DFT results

* TaNb3Mo3Al (R3): GGA-PBEsol second-order elastic constant C33 313.6 GPa, second-order elastic constant C44 109.0 GPa, ν_VRH 0.309, longitudinal acoustic velocity (polycrystalline average) 5.853 km/s, S-wave velocity of the polycrystalline material 3.074 km/s, Debye temperature Θ_D from the average sound velocity 402.7 K
* InCuZr (P63mc): HSE second-order elastic constant C33 161.1 GPa, second-order elastic constant C44 80.86 GPa, ν_VRH 0.242, longitudinal acoustic velocity (polycrystalline average) 4.996 km/s, S-wave velocity of the polycrystalline material 2.916 km/s, Debye temperature Θ_D from the average sound velocity 360.4 K
* ZnHgS2 (I-42d): GGA-PBEsol second-order elastic constant C33 85.49 GPa, second-order elastic constant C44 34.06 GPa, ν_VRH 0.344, longitudinal acoustic velocity (polycrystalline average) 4.033 km/s, S-wave velocity of the polycrystalline material 1.966 km/s, Debye temperature Θ_D from the average sound velocity 234.6 K
* Zr2CTe (P63/mmc): GGA-PBEsol second-order elastic constant C33 277.4 GPa, second-order elastic constant C44 122.6 GPa, ν_VRH 0.223, longitudinal acoustic velocity (polycrystalline average) 6.112 km/s, S-wave velocity of the polycrystalline material 3.651 km/s, Debye temperature Θ_D from the average sound velocity 462.3 K
* Zr5TiSi4 (P4/m): GGA-PBEsol second-order elastic constant C33 205.2 GPa, second-order elastic constant C44 118.2 GPa, ν_VRH 0.228, longitudinal acoustic velocity (polycrystalline average) 6.864 km/s, S-wave velocity of the polycrystalline material 4.073 km/s, Debye temperature Θ_D from the average sound velocity 515.0 K
* Mo2CrTa3 (P4/mmm): GGA-PBEsol second-order elastic constant C33 399.3 GPa, second-order elastic constant C44 53.53 GPa, ν_VRH 0.357, longitudinal acoustic velocity (polycrystalline average) 4.975 km/s, S-wave velocity of the polycrystalline material 2.343 km/s, Debye temperature Θ_D from the average sound velocity 313.6 K
* SnAlY (P-6m2): HSE second-order elastic constant C33 97.76 GPa, second-order elastic constant C44 47.28 GPa, ν_VRH 0.272, longitudinal acoustic velocity (polycrystalline average) 4.642 km/s, S-wave velocity of the polycrystalline material 2.598 km/s, Debye temperature Θ_D from the average sound velocity 299.7 K
* V3Te2 (I4/mmm): r2SCAN+D3(BJ) second-order elastic constant C33 80.60 GPa, second-order elastic constant C44 14.16 GPa, ν_VRH 0.289
* BaHgSbH (P4/nmm): GGA-PBEsol second-order elastic constant C33 51.05 GPa, second-order elastic constant C44 24.45 GPa, ν_VRH 0.272, longitudinal acoustic velocity (polycrystalline average) 2.952 km/s, S-wave velocity of the polycrystalline material 1.653 km/s, Debye temperature Θ_D from the average sound velocity 190.8 K
* NbP (niobium monophosphide) (I41md): r²SCAN second-order elastic constant C33 281.1 GPa, second-order elastic constant C44 110.1 GPa, highest zone-center phonon frequency of the computed cell 394.1 cm^-1, ν_VRH 0.253, longitudinal acoustic velocity (polycrystalline average) 7.369 km/s, S-wave velocity of the polycrystalline material 4.238 km/s; vs experiment: C33 = 280 GPa (tetragonal, 1.8 K, ultrasound pulse-echo with density), C44 = 109 GPa (tetragonal non-centrosymmetric, single crystal, 77 K, ultrasound pulse-echo)
* SnCsSb (R3m): GGA-PBEsol second-order elastic constant C33 43.69 GPa, second-order elastic constant C44 14.94 GPa, ν_VRH 0.251, longitudinal acoustic velocity (polycrystalline average) 2.823 km/s, S-wave velocity of the polycrystalline material 1.628 km/s, Debye temperature Θ_D from the average sound velocity 156.9 K
* Bi2CdCaK2 (P-4m2): GGA-PBEsol second-order elastic constant C33 32.73 GPa, second-order elastic constant C44 8.82 GPa, ν_VRH 0.259, longitudinal acoustic velocity (polycrystalline average) 2.694 km/s, S-wave velocity of the polycrystalline material 1.537 km/s, Debye temperature Θ_D from the average sound velocity 155.0 K
* K3Cu3As2 (R-3m): GGA-PBEsol second-order elastic constant C33 53.06 GPa, second-order elastic constant C44 16.48 GPa, ν_VRH 0.294, longitudinal acoustic velocity (polycrystalline average) 3.385 km/s, S-wave velocity of the polycrystalline material 1.828 km/s, Debye temperature Θ_D from the average sound velocity 211.2 K
* NbZrHfN2 (R3m): GGA-PBEsol second-order elastic constant C33 414.6 GPa, second-order elastic constant C44 132.5 GPa, isotropically averaged Drude plasma energy 4.795 eV, basal-plane Drude plasma energy ħω_p 3.910 eV, ω_p ∥ c 6.195 eV, ρ × λ (directional average) 13.03 10⁻¹⁶ Ω m²
* Ag4Br3I (I-42m): LDA second-order elastic constant C33 43.96 GPa, second-order elastic constant C44 6.82 GPa, ν_VRH 0.451, longitudinal acoustic velocity (polycrystalline average) 2.876 km/s, S-wave velocity of the polycrystalline material 0.857 km/s, Debye temperature Θ_D from the average sound velocity 94.28 K
* ZnRu6Si (P4/mmm): GGA-PBEsol second-order elastic constant C33 405.3 GPa, second-order elastic constant C44 133.5 GPa, ν_VRH 0.338, longitudinal acoustic velocity (polycrystalline average) 6.204 km/s, S-wave velocity of the polycrystalline material 3.069 km/s, Debye temperature Θ_D from the average sound velocity 434.2 K